BaZn3V2O8(OH)2 (R-3m): calculated and measured properties

### Volume
| source | value | notes |
|---|---|---|
| lab | 12.01 Å³/atom | 293 K, diffraction |
| r2SCAN | 11.85 Å³/atom | calculated |